DFT results

crystal & symmetry & case & theory & volume per atom [Å3/atom] & measured \\
\hline
Sc2Au2SnGe & P-4m2 & - & PET-OMat-S (machine-learned potential) & 21.9 & - \\
Pb3CdS3Se & R3m, no. 160 & - & r2SCAN & 25.6 & - \\
Al3NiTi2 & R-3m, no. 166 & - & PET-OMat-S (machine-learned potential) & 15.0 & - \\
Ge3Si7 & Imm2 & +1% uniaxial strain along [010] & GFN1-xTB (tight binding) & 22.7 & - \\
Zn3Cd2S2Te3 & R3m, no. 160 & - & r2SCAN & 27.3 & - \\
Zr2Se & Cmcm, no. 63 & - & PBEsol & 21.1 & Zr2Se (Pnnm): volume 19.91 Å³/atom (diffraction) \\
CsI2 & C2/m, no. 12 & - & PBEsol & 52.0 & - \\
PdNiTi2La & I4mm, no. 107 & - & r2SCAN & 19.5 & - \\
YBa2O3F & P4/nmm, no. 129 & - & r2SCAN+D3(BJ) & 18.4 & - \\
WZrC & P-62m, no. 189 & - & SCAN+rVV10 & 13.3 & - \\
Fe6Co3Ni & Amm2 & - & SOGGA & 10.8 & - \\
MoNaCs2F6 & Fm-3m, no. 225 & - & r2SCAN & 17.2 & - \\
SnNiZr2 & P21/m, no. 11 & - & MACE-MPA-0 (machine-learned potential) & 20.1 & - \\
TaP & Cmcm, no. 63 & - & r2SCAN+SOC & 15.4 & - \\
PtPdF6 & R-3, no. 148 & - & PBEsol & 13.4 & volume 13.11 Å³/atom (diffraction) \\
hexagonal HgO & - & +1.5% isotropic strain within the (11-20) plane & r2SCAN+D3(BJ) & 16.5 & unstrained HgO (Imm2): volume 16.13 Å³/atom (diffraction) \\
CoMo3 & Pm-3n, no. 223 & - & r2SCAN+rVV10 & 14.4 & - \\
Zn2Au8ScHf & P-1, no. 2 & - & PET-OMat-S (machine-learned potential) & 17.9 & - \\
NaLiGeF6 & P312, no. 149 & - & HSE06 & 12.2 & - \\
AgAuS & P21/m & - & PBEsol & 21.9 & - \\
As2Se3 & R-3m & +3.6% biaxial strain in the (0001) plane & PET-OMAD-S+D3(BJ) (machine-learned potential) & 21.8 & unstrained As2Se3 (P21/c): volume 25.93 Å³/atom (diffraction) \\
Zn2Sn2AsBiSb2 & C2, no. 5 & - & optPBE-vdW & 32.2 & - \\
Sc2MgSiO6 & I4/m, no. 87 & - & r2SCAN & 9.5 & - \\
GaIr3 & P4/mmm, no. 123 & - & PBEsol & 14.0 & - \\
Al2In2N3As & C2, no. 5 & - & PET-OMAD-S (machine-learned potential) & 15.2 & - \\
NbRb3O4 & Imm2, no. 44 & - & r2SCAN & 23.7 & - \\
Zn2Li2RbCsO4 & C222, no. 21 & -1% strain applied along the [001] axis & r2SCAN+D3(BJ)-ATM & 14.3 & - \\
GaCu2Ag & P4/mmm, no. 123 & - & SCAN & 13.6 & - \\
β-BeO & - & -2% strain applied along the [110] axis & LDA & 6.9 & unstrained BeO (P42/mnm): volume 6.97 Å³/atom (diffraction) \\
InCr4 & I4/m, no. 87 & - & MACE-MPA-0 (machine-learned potential) & 13.7 & - \\
GaHfSc2 & P4/mmm, no. 123 & - & r2SCAN & 21.0 & - \\
Cs2SrPbBi2 & P-4m2 & - & r2SCAN & 47.8 & - \\